r2SCAN predicts that Ba3Cu2 (space group P4/mbm) has a density of electronic states at ε_F of 0.57 per eV per atom.

r2SCAN+rVV10 gives hexagonal ZIS (space group P-3m1, No. 164) a V_zz at the Zn nucleus of 5.22 ×10²¹ V/m², an EFG asymmetry parameter η at the Zn site of 0.00, an unsigned quadrupole coupling constant (QCC) of Zn of 15.4 MHz and a max. NQR freq. (Zn) of 4.62 MHz.

r2SCAN+U gives Fe2O4B (space group Pmc21, No. 26) a B–O nearest-neighbor distance of 1.36 Å and a Fe–O nearest-neighbor distance of 1.90 Å.

r2SCAN+rVV10 gives C11H19NO (space group P21) a splitting of the top two valence bands of 0.00 eV.

r2SCAN+rVV10 shifted to the HSE06 gap gives UPaRb2Se6 (space group Fm-3m, No. 225) a RI (long-wavelength limit) of 3.03, an ε_∞ of 9.17, an index of refraction at 589 nm of 2.61, a lowest photon energy with direct absorption coefficient α_dir ≥ 1 μm⁻¹ of 1.09 eV, a computed offset of the absorption onset above the band gap of 0.04 eV and a lowest photon energy with direct absorption coefficient α_dir ≥ 10 μm⁻¹ of 1.21 eV.

r2SCAN predicts that Li2BeGeO4 (space group I-4) has a mean Bader atomic volume of lithium of 3.0 Å^3, a mean Bader atomic volume of beryllium of 1.4 Å^3, a mean Bader atomic volume of germanium of 7.7 Å^3 and a mean Bader atomic volume of oxygen of 14.8 Å^3.

r2SCAN gives ZnPd12Y4 (space group Im-3m, No. 229) a Pd–Zn nearest-neighbor distance of 2.41 Å, a nearest-neighbour Pd–Pd distance of 2.75 Å and an Y–Pd nearest-neighbor distance of 2.96 Å.

r2SCAN gives SnZn2S4 (space group I-42m, No. 121) a computed E_g^dir (with SOC) of 2.17 eV.

r2SCAN predicts that LaY3S4 (space group Pm-3m) has a bulk elastic modulus of 95 GPa.

r2SCAN gives Hf3Al3N (space group Fd-3m) a reflectivity for light of wavelength 450 nm of 47 %, a reflectivity for light of wavelength 550 nm of 46 %, a reflectivity for light of wavelength 633 nm of 45 % and a reflectivity for light of wavelength 650 nm of 45 %.

r2SCAN gives Zn12Hf (space group I4/mmm, No. 139) a real part of the relative permittivity at 633 nm of 6.5 and an imaginary dielectric function ε_2(633 nm) of 31.

r2SCAN predicts that Pt3MgO6 (space group Cmmm, No. 65) has a Pt–O nearest-neighbor distance of 1.97 Å and a Mg–O nearest-neighbor distance of 2.17 Å.

r2SCAN predicts that Zr3Rh4Cu (space group Pmmm) has a Zr-4d N(E_F) per eV per Zr atom of 0.36, a Rh-4d N(E_F) per eV per Rh atom of 0.25 and a Cu-3d N(E_F) per eV per Cu atom of 0.052.

r2SCAN shifted to the HSE06 gap predicts that YSrSi4N7 (space group P63mc, No. 186) has a refractive index perpendicular to the c axis at 589 nm of 2.15 and a real part of the refractive index for E ∥ c at 589 nm of 2.16.

r2SCAN gives ordered Ge0.1875Si0.8125 (space group P1, No. 1) an elastic constant C11 of 189 GPa, an elastic constant C12 of 47.4 GPa, an elastic constant C13 of 40.6 GPa, an elastic constant C22 of 182 GPa, an elastic constant C23 of 47.3 GPa and an elastic constant C33 of 189 GPa.

GW (G0W0 from HSE06) predicts that PtSe2 (platinum diselenide) (space group R-3m, No. 166) has a computed smallest direct gap of 1.23 eV, a quasi-particle pole strength at the valence band top of 0.77, a CBM quasiparticle weight Z of 0.78 and a computed E_g^dir (with SOC) of 1.21 eV.

r2SCAN gives LaMnRuC2 (space group I-4m2) an average net Bader charge per La atom of 1.53 e, an average net Bader charge per Mn atom of 0.88 e, an average net Bader charge per Ru atom of 0.20 e and an average net Bader charge per C atom of -1.31 e.

r2SCAN predicts that TiScB3 (space group Cmcm, No. 63) has a reflectivity for light of wavelength 450 nm of 45 %, a reflectivity for light of wavelength 550 nm of 45 %, a reflectivity for light of wavelength 633 nm of 44 % and a reflectivity for light of wavelength 650 nm of 44 %.

r2SCAN gives La2NiPtP2 (space group P-6m2) a mean Bader atomic volume of lanthanum of 20.7 Å^3, a mean Bader atomic volume of nickel of 16.0 Å^3, a mean Bader atomic volume of platinum of 22.8 Å^3 and a mean Bader atomic volume of phosphorus of 20.8 Å^3.

r2SCAN shifted to the HSE06 gap predicts that CsWF7 (cesium heptafluorotungstate(VI)) (space group Pa-3, No. 205) has a RI (long-wavelength limit) of 1.56, an ε_∞ of 2.44, an index of refraction at 589 nm of 1.58, an Abbe number (ν_d) of 56, a lowest photon energy with direct absorption coefficient α_dir ≥ 1 μm⁻¹ of 6.47 eV and a computed offset of the absorption onset above the band gap of 0.01 eV.

r2SCAN+U+rVV10 predicts that NH4WCl6 (space group C2/c, No. 15) has a V_zz at the N nucleus of 0.26 ×10²¹ V/m², an EFG asymmetry parameter η at the N site of 0.99, an unsigned quadrupole coupling constant (QCC) of N of 0.127 MHz, a max. NQR freq. (N) of 0.127 MHz, a V_zz at the W nucleus of 27.1 ×10²¹ V/m² and an EFG asymmetry parameter η at the W site of 0.54.

r2SCAN predicts that Al3CuMg3Ge2 (space group P-62m, No. 189) has a ΔH_f of -0.19 eV/atom.

r2SCAN gives PdSrBaF6 (space group Aea2, No. 41) an elastic constant C11 of 83.7 GPa, an elastic constant C12 of 52.2 GPa, an elastic constant C13 of 52.5 GPa, an elastic constant C22 of 83.4 GPa, an elastic constant C23 of 52.7 GPa and an elastic constant C33 of 113 GPa.

r2SCAN gives CuBi5S8 (space group C2, No. 5) an average net Bader charge per Bi atom of 1.33 e, an average net Bader charge per Cu atom of 0.60 e and an average net Bader charge per S atom of -0.91 e.

r2SCAN+rVV10 predicts that C20H18I4N4O2 (space group P-1) has a bulk elastic modulus of 18 GPa.

r2SCAN gives CuBi3S5 (space group C2/m, No. 12) a ΔH_f of -0.36 eV/atom.

r2SCAN+U predicts that rutile CrO2 (space group P42/mnm) has a volume dependence of the magnetic moment, ∂ln m/∂ln V of 0.99 and a K of 243 GPa. When it is measured, the bulk modulus is 235 GPa (powder, high-pressure X-ray diffraction).

r2SCAN gives Zr6Fe2Au (space group Immm) a mean Bader atomic volume of zirconium of 18.0 Å^3, a mean Bader atomic volume of iron of 20.5 Å^3 and a mean Bader atomic volume of gold of 29.7 Å^3.

r2SCAN gives ZnFe3 (space group Pm-3m, No. 221) a net magnetization of 1.95 μ_B/atom.

r2SCAN predicts that Ba2Si3O8 (dibarium trisilicate) (space group P21, No. 4) has a hole mass along the b-axis of 21 m_0 and a hole effective mass at 21° from the normal to the bc plane of 40 m_0.

r2SCAN gives Zn2Mg3As4 (space group C2/m, No. 12) a plasma energy ħω_p of 2.00 eV, a √⟨v_F²⟩ of 4.34 ×10⁵ m/s, a ρλ of 58.4 ×10⁻¹⁶ Ω m², a minimum plasma energy ħω_p of 1.53 eV, a largest principal value of ω_p of 2.21 eV and an electrical resistivity times electron mean free path (ρ·λ) for transport along the best axis of 47.5 ×10⁻¹⁶ Ω m².

r2SCAN gives La5Ge3P (space group P63/mcm, No. 193) a ratio of absorption cross-section to particle volume for a small sphere suspended in water at wavelengths of 400 to 700 nm of 13 μm²/μm³ and a ratio of absorption cross-section to particle volume for a small sphere suspended in water at wavelengths of 700 to 1350 nm of 5.6 μm²/μm³.